* ZnIn2Te4 in I-4: DD-r²SCANH with spin-orbit coupling lowest direct band-to-band transition energy minus band gap in DD-r2SCANH 0.00 eV
* cubic Ti8CN7 in No. 225: r²SCAN bulk modulus 293 GPa
* orthorhombic Na2SrTa2Nb2O8 in No. 38: HSE06 net spin moment 0.00 Bohr magnetons per atom
* rhombohedral ordered Cs0.75Li0.25F in No. 167: BSE on r²SCAN Li K-edge XLD 16.20 Mb, energy of the first Li K-edge peak below the conduction band minimum (BSE) 2.5 eV
* monoclinic LiBaYMg2Ag2Sb4 in No. 11, (11-4) surface: r²SCAN surface energy 0.55 J/m2
* orthorhombic Er2SiO4Se in No. 57: r²SCAN density 7.70 g cm⁻³, formation energy with respect to competing phases 3 meV per atom [lab value: density = 7.562 g/cm³ (X-ray density)]
* NaAl4Mo3Re4O27 in Pmc21: r²SCAN bulk modulus 112 GPa
* Mo3Sb5Te2 in I4/mmm, (100) surface: r²SCAN+rVV10 surface energy 1.30 J/m2
* Ti5V4Fe15Si8 in F-43m: r²SCAN formation enthalpy -0.38 eV atom⁻¹
* Cu2MnIn in Fm-3m: r²SCAN, at 300 K with vibrations phonon-corrected volume V at 300 K from the r2SCAN meta-GGA 14.95 Å3/atom [lab value: volume = 15.02 Å³/atom (diffraction)]
* Tl3GeTe3 in R-3, temperature: 300: r²SCAN+rVV10 lattice contribution to the thermal conductivity at 300 K, maximized over direction (Boltzmann equation, r2SCAN functional) 0.28 W m-1 K-1, isotope-pure κ_ph at T = 300 K, averaged over directions (BTE, r2SCAN) 0.26 W m-1 K-1, four-phonon scattering fraction for heat-carrying modes at 300 K from the Boltzmann transport equation with r2SCAN 20.2 %, phonon MFP at 50% of cumulative κ_L at 300 K from the Boltzmann transport equation with r2SCAN 7.3 nm, r2SCAN-BTE κ_l ∥ a at 300 K 0.28 W m-1 K-1, BTE-calculated b-direction phonon thermal conductivity κ_ph at 300 K in r2SCAN 0.28 W m-1 K-1
* tetragonal Ba2CuTeO6 in No. 139: r²SCAN+U modulus of elasticity in shear 65 GPa, Young's modulus E 166 GPa
* tetragonal YCuC in No. 131, gap: HSE06: Meep, on r²SCAN reticle-induced offset in best focus between two pitches 6.1 nm, image contrast of the mask's dense lines 97.9 %
* triclinic LaNiO2(O2) in No. 2: r²SCAN+U modulus of elasticity in shear 45 GPa, Young's modulus E 119 GPa
* tetragonal TaPdPt2 in No. 139: anisotropic Eliashberg theory in PBEsol, with spin-orbit coupling T_c (anisotropic Eliashberg + SOC) 0.0 K
* rhombohedral Ni2Be3Si in No. 160: r²SCAN atomic volume 9.1 Å3/atom
* orthorhombic Rb2HfO3 in No. 36: r²SCAN0 formation enthalpy -2.61 eV atom⁻¹
* tetragonal Ba3MoN4 in No. 114, (101) surface: r²SCAN surface energy 0.52 J/m2
* monoclinic Be2B2O5 in No. 4: r²SCAN atomic volume 7.1 Å3/atom
* hexagonal Li2HfV6N9 in No. 193, double counting: following, bands: r2scan, kelvin: 600, wavelength: 5000: r²SCAN+DMFT at 600 K with no U on the anions paramagnetic gap from the DMFT optics calculation 0.0 eV, reflectivity at 5000 nm (DMFT) 87 %, α_DMFT(λ = 5000 nm) 26.8 per μm, DMFT optical conductivity integrated up to 0.5 eV, normalized to the band-structure value 89 %, solar absorptance α_s of a planar surface (DMFT) 60 %, DMFT luminous transmittance of a 10 nm thick metallic film 28 %
* SrGeO3 in Pm-3m: HSE06 (remark: or more) minimum same-k energy spacing from the lowest conduction band to the next near the conduction band minimum in HSE06 3 eV
* monoclinic SbAsO4 in No. 15: HSE06 calculated band-gap energy 3.51 eV
* Pt2HfO6 in P42/mnm: r²SCAN, quasi-harmonic to first order r²SCAN orientation-averaged coefficient of linear thermal expansion at 300 K 2.2 ppm/°C, r²SCAN mean coefficient of linear thermal expansion (CLTE) between 300 and 1000 K 3.5 ppm/°C, thermodynamic Gruneisen parameter γ_th at T = 300 K from the r2SCAN meta-GGA 0.61, r2SCAN thermal pressure coefficient at 300 K 1.60 MPa/K
* monoclinic Pd3SnO8 in No. 14, temperature: 300: r²SCAN lattice thermal conductivity along the c axis at 300 K (BTE, r2SCAN) 33.21 W m-1 K-1
* trigonal PtBi2 (platinum dibismuthide) in No. 157: r²SCAN electrical resistivity due to phonon scattering at 300 K along the least resistive direction 40.96 micro-ohm cm, maximum-to-minimum directional resistivity ratio 1.68, Ziman resistivity ρ_e-ph at T = 77 K (r²SCAN) 12.92 micro-ohm cm, temperature coefficient of resistivity (TCR) due to electron-phonon scattering at 300 K, calculated with r2SCAN 0.339 % per K, Drude momentum relaxation time at T = 300 K calculated with r²SCAN 8.4 fs, intraband plasma energy at the r2SCAN level 3.21 eV
* triclinic KCoMn2O6 in No. 2: r²SCAN+U bulk modulus 120 GPa
* tetragonal CaPb4Se5 in No. 87, (110) surface: r²SCAN+rVV10 surface energy 0.46 J/m2
* hexagonal W2Re4CN in No. 187: GGA-PBEsol density 19.03 g cm⁻³, formation energy with respect to competing phases 14 meV per atom, DOS at the Fermi level 0.43 per eV per atom
* orthorhombic Be3BrCl5 in No. 33: HSE06+D3 calculated band-gap energy 7.42 eV
* tetragonal Zr5Te4 in No. 87: r²SCAN rms Fermi velocity 3.00 10⁵ m/s, plasma energy along the a direction 2.50 eV, plasma frequency along the b axis 2.50 eV, c-axis plasma energy ħω_p 2.37 eV
* orthorhombic CsZnAuTe2 in No. 67, temperature: 300: Boltzmann equation in PET-MAD, on a structure that the potential relaxed and DFT didn't mean phonon thermal conductivity κ_ph at 300 K from the Peierls-Boltzmann equation with a learned interatomic potential 0.43 W m-1 K-1, κ_ph at 300 K along the most thermally conductive direction, from the BTE using a machine learning potential (MLP) 0.56 W m-1 K-1, lattice thermal conductivity along the least conductive direction at 300 K (BTE, machine-learned potential) 0.25 W m-1 K-1, ratio of largest to smallest principal lattice thermal conductivity at 300 K from the phonon Boltzmann equation with a machine-learnt potential 2.24, κ_L,avg (300 K, isotopically pure, BTE, MLIP) 0.43 W m-1 K-1, phonon ⟨Γ/ω⟩ at 300 K (MLIP, BTE) 6.86 %
* tetragonal Sr2MgH4F2 in No. 139: HSE06 calculated band-gap energy 1.04 eV